lead ruthenium oxide (PbRuO$_3$) (space group Pm$\bar{3}$m, no. 221) was studied in PBEsol, where its bulk modulus equals 192 GPa. As measured, PbRuO3 (orthorhombic perovskite Pbnm, Pnma) has a bulk modulus of 189.8 GPa (powder, 300 K, synchrotron XRD in diamond anvil cell). Within PBE, wurtzite GaSb (space group P63mc) is found to have a bulk modulus of 45 GPa. As measured, GaSb (zincblende, F-43m) has a bulk modulus of 56.9 GPa (elastic constants). Within PBE+D3(BJ), SiSSe (space group P3m1, no. 156) (keeping the GeSSe lattice) is found to have a bulk modulus of 29 GPa. Ga$_3$SbBi$_2$ (space group P3m1, no. 156) was studied in PET-OMAD-S (machine-learned potential), where its bulk modulus equals 43 GPa. Within PBE, sodium silver lithium sulfide (NaAg$_3$Li$_4$S$_4$) (space group P$\bar{4}$3m, no. 215) is found to have a bulk modulus of 47 GPa. MgSnBi2 (space group R3m) was studied in PET-MAD-S 1.6 (machine-learned potential), where its bulk modulus equals 29 GPa. Within PBE+D3(BJ), In2Ga2SSe3 (space group P3m1) is found to have a bulk modulus of 29 GPa. WZ indium phosphide was studied in LDA, where its bulk modulus equals 71 GPa. When InP (zincblende, F-43m) is measured, the bulk modulus is 71.1 GPa (300 K, derived from measured elastic constants, ultrasonic wave velocity). Within PET-OMat-S (machine-learned potential), Cu$_2$BrI (space group R3m, no. 160) is found to have a bulk modulus of 41 GPa. face-centered cubic copper was studied in rev-vdW-DF2, where its bulk modulus equals 149 GPa. When it is measured, the bulk modulus is 140 GPa (293 K, soft). CrMnTe2 (space group Pmma) (started as Pmma) was studied in MACE-MPA-0 (machine-learned potential) (remark: doubtful: it relaxed to a cell whose proportions differ from the given one's by over 8%), where its bulk modulus equals 48 GPa. Within MACE-MPA-0 (machine-learned potential), scandium gallium aluminum nitride (ScGa$_3$Al$_4$N$_8$) (space group Cm, no. 8) is found to have a bulk modulus of 166 GPa.